Calculated properties

At the WC level, Be3CdTe4 (space group P-43m, No. 215) shows a computed lowest direct bandgap of 1.836 eV.
At the DFT-LDA level, CdSSeZn (space group P3m1, No. 156) ((0001) plane strained biaxially by -2.4%) shows a computed lowest direct bandgap of 1.001 eV. Measurements on Cd0.5Zn0.5S0.5Se0.5 (wurtzite, P63mc) find a band gap of 2.45 eV (film, 300 K, optical transmission).
At the HSE06 hybrid DFT level, β-Al2O5Ti (-1.2% strain applied along the [010] axis) shows a computed lowest direct bandgap of 5.010 eV.
At the HSE06+D3(BJ) level, ordered ZnCl1.5Br0.5 (space group Pmm2, No. 25) shows a computed lowest direct bandgap of 4.561 eV, a directional harmonic mean hole mass ⟨1/m_h*⟩⁻¹ of 1.332 m_0, a VRH shear modulus G of 10.32 GPa, a polycrystalline Young's modulus (Hill) of 26.40 GPa and a ν_VRH of 0.279.
At the r2SCAN+D3(BJ) level, B2BaMgO5 (space group C2, No. 5) (+1% (100) biaxial strain, out-of-plane dimension fixed) shows a computed lowest direct bandgap of 5.383 eV.
At the GW (G0W0 from HSE06) level, Ga3Al2AsSb4 (space group Imm2) (-1.5% uniaxial strain along [010]) shows a computed lowest direct bandgap of 1.282 eV.
According to r2SCAN meta-GGA, SrCaO4 (space group P2/c) has a computed lowest direct bandgap of 3.614 eV.
According to DSH, Al6O12W (space group R-3, No. 148) (at a pressure of 2 GPa) has a computed lowest direct bandgap of 5.921 eV.
According to rSCAN, NbVO5 (space group P4/nmm) (at 9 GPa) has a computed lowest direct bandgap of 2.158 eV.
At the DD-r2SCANH level, GaIn2N4Sc (space group Cm, No. 8) shows a computed lowest direct bandgap of 2.864 eV.
According to MS0, In2ZrF6 (space group P-3m1) (-3.6% biaxial strain in the (0001) plane, other dimensions held) has a computed lowest direct bandgap of 3.741 eV.
According to B3PW91, β-HfMo2O8 (space group C2/c) has a computed lowest direct bandgap of 4.747 eV.
According to HSE06 hybrid DFT, Br6Ca2InK (space group R3, No. 146) has a computed lowest direct bandgap of 4.336 eV.
According to HSE06 hybrid DFT, CdMgS2 (space group P4/mmm) has a computed lowest direct bandgap of 2.503 eV.
At the DFT-LDA level, ordered GeS0.5Se1.5 (space group Cm, No. 8) (-3.6% (001) biaxial strain, out-of-plane dimension fixed) shows a computed lowest direct bandgap of 0.807 eV.
At the GW (G0W0 from r2SCAN) level, AsAuBa2 (space group R3m, No. 160) shows a computed lowest direct bandgap of 1.217 eV.